Simulation summary

Task: estimate the DFT-HSE06 result for VTaO4 (I4_1md).
Answer: calculated widest gap near the Fermi level 2.745 eV, calculated gap between filled and empty levels 2.745 eV and largest spin moment on one atom 1.863 μB

Q: What does DFT-HSE06 give for neutral interstitial copper in CaLaCuTe3 (Cmcm) (supercell size: 36 atoms)?
A: The calculated widest gap near the Fermi level is 1.193 eV and the calculated gap between filled and empty levels is 0.000 eV.

Q: What does DFT-HSE06 give for a cadmium-on-titanium substitution in tetragonal strontium titanate (sublattice concentration 1/8) (remark: doubtful: the cell isn't fully relaxed)?
A: The calculated widest gap near the Fermi level is 2.678 eV, the calculated gap between filled and empty levels is 0.000 eV, the net spin moment of the cell is 0.500 μB and the largest spin moment on one atom is 0.048 μB.
In the lab, undoped SrTiO3 (perovskite, I4/mcm) shows a band gap of 3.26 eV (single crystal, 3 K, optical absorption).

Q: What does DFT-HSE06 give for a carbon-on-selenium substitution in zinc selenide (6.25% C-doped) (remark: doubtful: the cells may be in different spin or electronic states, so their differences needn't come from the stated change)?
A: The calculated widest gap near the Fermi level is 2.213 eV, the net spin moment of the cell is 0.250 μB and the largest spin moment on one atom is 0.070 μB.
In the lab, undoped ZnSe (cubic, F-43m) shows a band gap of 2.8 eV.

Q: What does DFT-HSE06 give for a zinc-on-copper substitution in copper(III) oxide (Fdd2) (sublattice concentration 1/12)?
A: The calculated widest gap near the Fermi level is 1.358 eV, the calculated gap between filled and empty levels is 1.358 eV, the net spin moment of the cell is 1 μB and the largest spin moment on one atom is 0.682 μB.

Task: estimate the r2SCAN+D4 result for a mercury-on-copper substitution in CaCu2O4 (Pmna) (sublattice concentration 1/8) (remark: doubtful).
Answer: calculated widest gap near the Fermi level 0.591 eV

Q: What does DFT-r2SCAN give for a scandium-on-barium substitution in ordered Ba0.5Ca0.5O (Pnma) (sublattice concentration 1/8)?
A: The calculated widest gap near the Fermi level is 3.004 eV and the calculated gap between filled and empty levels is 0.182 eV.

Q: What does DFT-HSE06 give for a potassium-on-cesium substitution in CsYMnBr6 (P312) (sublattice concentration 1/6)?
A: The calculated widest gap near the Fermi level is 4.776 eV, the calculated gap between filled and empty levels is 4.776 eV, the net spin moment of the cell is 30 μB and the largest spin moment on one atom is 4.662 μB.

Q: What does DD-RSH-CAM give for tetragonal zircon bismuth vanadate?
A: The calculated widest gap near the Fermi level is 4.655 eV and the calculated gap between filled and empty levels is 4.655 eV.

Task: estimate the LC-ωPBE result for tristrontium silicate (P4/ncc).
Answer: calculated widest gap near the Fermi level 11.06 eV and calculated gap between filled and empty levels 11.06 eV

Task: estimate the DFT-r2SCAN result for a neutral interstitial copper atom in KNaTiF6 (P312) (supercell size: 27 atoms).
Answer: calculated widest gap near the Fermi level 1.792 eV and calculated gap between filled and empty levels 0.000 eV

Task: estimate the M05-2X result for a lithium-on-silver substitution in AgNCO (Cmcm) (sublattice concentration 1/8).
Answer: calculated widest gap near the Fermi level 6.777 eV and calculated gap between filled and empty levels 6.777 eV
Experiment gives undoped AgNCO (Cmcm) an optical gap of 4.0 eV (optical).

Q: What does MS-PBEl give for a neutral interstitial copper atom in Cd2Zn5S6Te (R3m) (supercell size: 42 atoms)?
A: The calculated widest gap near the Fermi level is 0.682 eV and the calculated gap between filled and empty levels is 0.000 eV.

Q: What does DFT-PBEsol give for a neutral zinc-on-magnesium antisite in MgCdZn2O4 (P-42m) (supercell size: 32 atoms)?
A: The calculated widest gap near the Fermi level is 0.620 eV and the calculated gap between filled and empty levels is 0.620 eV.

Task: estimate the SG4 result for alpha-silver gallium oxide (R-3m).
Answer: calculated widest gap near the Fermi level 0.634 eV and calculated gap between filled and empty levels 0.634 eV
When it is measured, the band gap is 2.5 eV (3-layer polytype, powder, diffuse reflectance).

Task: estimate the DFT-HSE06 result for a sulfur-on-selenium substitution (site 1 of 4) in Sc2GeSe4 (R3m) (sublattice concentration 1/16).
Answer: calculated widest gap near the Fermi level 0.442 eV and calculated gap between filled and empty levels 0.442 eV

Q: What does DFT-r2SCAN give for stannite-type CZTS?
A: The calculated widest gap near the Fermi level is 0.334 eV and the calculated gap between filled and empty levels is 0.334 eV.

Task: estimate the DFT-HSE06 result for Ni substituting for N in CN (Pnnm) (1 in 24).
Answer: calculated widest gap near the Fermi level 2.310 eV, calculated gap between filled and empty levels 2.310 eV, net spin moment of the cell 1 μB and largest spin moment on one atom 0.288 μB

Q: What does DD-RSH-CAM give for a sulfur-on-tellurium substitution (next to 3 Cd and 1 Zn) in Cd3ZnSeTe3 (Pmm2) (sublattice concentration 1/12)?
A: The calculated widest gap near the Fermi level is 1.781 eV and the calculated gap between filled and empty levels is 1.781 eV.

Q: What does DFT-HSE06 give for Rb5AgSb2 (R-3m)?
A: The calculated widest gap near the Fermi level is 1.246 eV and the calculated gap between filled and empty levels is 1.246 eV.

Q: What does DFT-HSE06 give for a neutral tin-on-zirconium antisite in a sheet of ZrSnS4 (supercell size: 36 atoms)?
A: The calculated widest gap near the Fermi level is 1.988 eV and the calculated gap between filled and empty levels is 1.988 eV.

Q: What does r2SCAN+D3(BJ)-ATM give for a neutral interstitial oxygen atom in ScInGaN3 (C2) (supercell size: 36 atoms)?
A: The calculated widest gap near the Fermi level is 2.442 eV and the calculated gap between filled and empty levels is 2.442 eV.

Task: estimate the r2SCAN+D3(BJ)-ATM result for a thallium-on-rubidium substitution (site 2 of 2) in ordered Cs0.2Rb0.8I (R-3m) (sublattice concentration 1/12).
Answer: calculated widest gap near the Fermi level 4.271 eV and calculated gap between filled and empty levels 4.271 eV

Task: estimate the PBEsol0 result for Si substituting for Sn in stannite Cu2CdSnSe4 (I-42m) (20% Si) (remark: doubtful: differences from other cells or methods may come from unequal k-meshes, smearings or other settings).
Answer: calculated widest gap near the Fermi level 1.435 eV and calculated gap between filled and empty levels 1.435 eV
In experiments on undoped Cu2CdSnSe4 (tetragonal, I-42m), the band gap is 0.89 eV.